When triclinic Y2Te5O13 (P-1) is calculated with r2SCAN+rVV10, the depth of the self-trapped hole's level is 1.37 eV and the hole self-trapping energy is 0.49 eV.
When hexagonal ErFe3Ge2 (P63/mmc) is calculated with r²SCAN, the density is 8.51 g/cm³, the energy above competing phases is 21 meV/atom and the states at Fermi level is 0.59 per eV per atom.
We ran r²SCAN on the (101) facet of perovskite CaIrO3 and found that its surface energy is 1.5 J/m².
Experimentally, MoN2 (3-layer polytype, R3m) has a bulk modulus of 77 GPa (powder, 300 K, synchrotron XRD in diamond-anvil cell). We ran r²SCAN on hexagonal MoN2 (P-6m2) and found that its bulk modulus is 349 GPa.